Simulation summary

Task: estimate the LDA result for monoclinic C2P2O6Te2 [C2/c, monoclinic] (under 6 GPa).
Answer: hole mass (harmonic mean over directions) 0.402 m_e

Q: What does MACE-MPA-0 (machine-learned potential) give for CuAgSb2O4 [P1]?
A: The shear modulus (Hill average) is 14.74 GPa, the Young's modulus (Hill average) is 40.12 GPa, the Poisson's ratio (Hill average) is 0.360, the longitudinal speed of sound in a polycrystal is 3.442 km/s, the transverse speed of sound in a polycrystal is 1.608 km/s and the elastic Debye temperature is 207.9 K.

Q: What does r²SCAN give for hexagonal BaAg2Ge3 [P6/mmm, hexagonal]?
A: The volume is 22.3 Å³/atom.

Q: What does PET-OMat-S (machine-learned potential) give for cubic TaCo2Al [Fm-3m, cubic] (-1% (001) biaxial strain)?
A: The volume is 13.0 Å³/atom.

Q: What does PBEsol0 give for trigonal Zr2HfS2Se4 [P3m1, trigonal] (+1.5% (0001) biaxial strain)?
A: The calculated band gap is 1.82 eV.

Q: What does r²SCAN give for tetragonal Li5PSe [P4/mmm, tetragonal]?
A: The shear modulus (Hill average) is 35.34 GPa, the Young's modulus (Hill average) is 81.64 GPa, the elastic constant C11 is 99.71 GPa, the elastic constant C12 is -3.82 GPa and the elastic constant C13 is 23.78 GPa.

Q: What does HSE06 give for hexagonal SrO [P63/mmc, hexagonal]?
A: The lattice constant a is 3.553 Å, the lattice constant c is 6.207 Å, the density is 5.072 g/cm³, the mean distance to the nearest neighbour is 2.572 Å, the shortest distance from Sr to its first shell of neighbours is 2.572 Å and the longest distance from Sr to its first shell of neighbours is 2.572 Å.
In the lab, SrO (cubic, Fm-3m) shows a density of 5.1 g/cm³ (298 K).

Q: What does r²SCAN0 give for monoclinic MgZnSnO4 [Cm, monoclinic]?
A: The calculated smallest direct gap is 4.682 eV and the median energy of the optical transitions is 12.45 eV.

Task: estimate the WC result for CrPt5 [P4/mmm] (+1% biaxial strain in the (001) plane).
Answer: density of states within about 0.2 eV of the Fermi level 1.294 states/eV per atom, spin polarisation near the Fermi level 6.15 %, magnetocrystalline anisotropy per volume (positive for an easy axis) 0.272 MJ/m³, orbital moment of the most magnetic element 0.021 μB, energy relative to the unstrained cell 3.426 meV/atom and mean in-plane stress, positive in tension 3.616 GPa

Task: estimate the PBEsol result for tetragonal Li3SbS4 [I4/mmm, tetragonal].
Answer: formation energy -0.76 eV/atom

Task: estimate the mBEEF result for tetragonal Ba2PtF6 [I4/mmm, tetragonal] (remark: doubtful: it includes the strain energy of another functional's geometry).
Answer: formation energy -3.02 eV/atom

Task: estimate the WC result for cubic NbMoRuCo [F-43m, cubic].
Answer: calculated band gap 0.00 eV

Q: What does OFR2 give for monoclinic MnRh2SeO8 [P2/m, monoclinic]?
A: The net magnetic moment is 0.23 μB/atom.

Q: What does MS0 give for cubic LiNbRhIn [F-43m, cubic]?
A: The calculated smallest direct gap is 1.136 eV.

Task: estimate the r²SCAN result for rhombohedral HgIn4P4Te [R3m, rhombohedral].
Answer: formation energy -0.31 eV/atom

Task: estimate the BEEF-vdW result for rhombohedral As8Te3 [R-3m, rhombohedral].
Answer: density of states within about 0.4 eV of the Fermi level 0.183 states/eV per atom

Task: estimate the MACE-MPA-0+D3(BJ) (machine-learned potential) result for orthorhombic CBr2Se4 [Pna21, orthorhombic] (remark: doubtful: it relaxed to a cell whose proportions differ from the given one's by over 8%; without LO-TO splitting).
Answer: highest zone-center phonon frequency 738 cm-1

Task: estimate the HSE06 result for orthorhombic Ag2O3 [Fdd2, orthorhombic] ([010], [001] shear strain component = +1.12%).
Answer: calculated band gap 1.90 eV

Task: estimate the MS1 result for TaWMo2S8 [Cm] (-3.6% biaxial strain in the (100) plane).
Answer: calculated band gap 0.00 eV

Task: estimate the HSE06 result for orthorhombic perovskite ScVO3 (+0.5% [010] uniaxial strain).
Answer: lattice constant a 5.423 Å, lattice constant b 7.478 Å, lattice constant c 5.042 Å, density 4.675 g/cm³, mean distance to the nearest neighbour 1.984 Å and shortest distance from O to its first shell of neighbours 1.942 Å
When ScVO3 (Pnma) is measured, a = 5.401, b = 7.501, c = 5.071 Å (295 K, on the paper's own axes).

Task: estimate the TM result for tetragonal ScAuPd [P4/mmm, tetragonal].
Answer: calculated band gap 0.00 eV

Q: What does CHGNet 0.3.0 (machine-learned potential) give for hexagonal Y3PdNiCuSi3 [P-6, hexagonal] (+1.2% (0001) biaxial strain)?
A: The volume is 18.2 Å³/atom.

Task: estimate the PBEsol result for PdHgIn4 [P4/mmm] (on the lattice of PdZnIn4).
Answer: elastic constant C33 117.0 GPa, elastic constant C44 32.05 GPa, Poisson's ratio (Hill average) 0.372, longitudinal speed of sound in a polycrystal 3.634 km/s, transverse speed of sound in a polycrystal 1.642 km/s and elastic Debye temperature 196.7 K

Task: estimate the r²SCAN result for tetragonal Au7Li [I4/mmm, tetragonal].
Answer: density of states within about 0.2 eV of the Fermi level 0.257 states/eV per atom

Q: What does r²SCAN0 give for trigonal Gd2CN2O2 [P-3m1, trigonal]?
A: The calculated band gap is 5.84 eV.

Task: estimate the PBEsol result for NaInTiF6 [P312].
Answer: hole mass (harmonic mean over directions) 1.420 m_e

Q: What does vdW-DF2 give for tetragonal Zn2LaSi2 [P4/mmm, tetragonal] (using the Mg2LaSi2 cell parameters)?
A: The density of states within about 0.2 eV of the Fermi level is 0.377 states/eV per atom.

Task: estimate the PBEsol result for cubic MnAl [Pm-3m, cubic] (+1% (110) biaxial strain).
Answer: density of states within about 0.2 eV of the Fermi level 1.038 states/eV per atom, mean Fermi velocity 2.609 10⁵ m/s, spin polarisation near the Fermi level -81.07 %, largest spin moment on one atom 1.829 μB, energy relative to the unstrained cell 2.206 meV/atom and mean in-plane stress, positive in tension 2.760 GPa
In the lab, unstrained MnAl (τ, P4/mmm) shows an ordered moment of 1.94 μB (for Mn).

Task: estimate the HSE06 result for trigonal Au3Cu2 [P-3m1, trigonal] (+3.6% [11-20] uniaxial strain).
Answer: calculated band gap 0.00 eV

Q: What does PBEsol give for monoclinic Mn4Fe8NiPt [C2, monoclinic] (remark: doubtful)?
A: The mean distance from the Pt site to its 12 nearest neighbours is 2.528 Å.

Task: estimate the PBEsol+DMFT result for VGe2 [P6222].
Answer: largest lasting moment of a d shell in the paramagnet 0.304 μB, largest instantaneous moment of a d shell 1.909 μB and mass enhancement of the quasiparticles 1.302

Q: What does GAM give for rhombohedral Mg2NiGaO6 [R3, rhombohedral] (-0.5% (0001) biaxial strain)?
A: The density of states within about 0.2 eV of the Fermi level is 0.552 states/eV per atom, the spin polarisation near the Fermi level is -87.22 % and the largest spin moment on one atom is 0.202 μB.